DFT results

SrCaCo4Ga4 [F222, #22], 1/1 superlattice
functional: r²SCANh
remark: doubtful
theoretical VBM–CBM gap: 0.5 eV

TaNbS4 [P-3m1, #164], 1/1 superlattice
functional: LDA+SOC
theoretical VBM–CBM gap: 0.0 eV

V4MoWMnFe [Pm], 2 + 2 superlattice
functional: DFT (PBEsol)
heat of formation: -0.1 eV/atom

Mg2Cd4S4TeSe [Cm, #8]
functional: DFT (PBEsol)
cell volume per atom: 26 A^3/atom

Ti2Pt [I4/mmm]
functional: EAM (force field)
cell volume per atom: 17 A^3/atom

CuAgCd10 [P4/mmm, #123], 1/1 superlattice
functional: DFT (PBEsol)
electronic DOS in a window of about ±0.4 eV centered on the Fermi energy: 0.352 states/eV per atom

Mn2Ga2Se5, sheet
functional: DFT-LDA
remark: not the ground state
electronic DOS in a window of about ±0.2 eV centered on the Fermi energy: 0.314 states/eV per atom
maximum site-projected spin moment: 4.071 μB

ZrTiTa2Co2 [Cmmm], 1 + 1 superlattice
functional: DFT (PBEsol)
cell volume per atom: 15 A^3/atom

YCoFeSiGe [Pmn2_1, #31], 2/2 superlattice
functional: r²SCAN-L
remark: doubtful: it includes the strain energy of another functional's geometry
heat of formation: -0.6 eV/atom

BaSrCu6Si2 [P-4m2, #115], 1/1 superlattice
functional: HSE06 hybrid DFT
theoretical VBM–CBM gap: 0.0 eV

La2FeIrPd2Sb4 [P2_1/m, #11], 2/2 superlattice
functional: DFT (PBEsol)
cell volume per atom: 21 A^3/atom

Cs2AuCuSe2 [C2/m, #12]
functional: HSE06 hybrid DFT
remark: doubtful
mh* (harmonic average over directions): 0.515 m₀

ZrTiPt2Si4 [Amm2, #38], 1/1 superlattice
functional: DFT (PBEsol)
cell volume per atom: 16 A^3/atom

BaCu2O2 [I4_1/amd, #141]
functional: rigid-ion Morse (force field)
remark: doubtful: it relaxed to a cell whose proportions differ from the given one's by over 8%
cell volume per atom: 16 A^3/atom
observed: volume 16.48 Å³/atom (diffraction)

LiMgYAg [F-43m], 1 + 1 superlattice
functional: r2SCAN meta-GGA
heat of formation: -0.1 eV/atom

Rb2Cu2SSe [Amm2]
functional: HSE06 hybrid DFT
me*: 0.44 m₀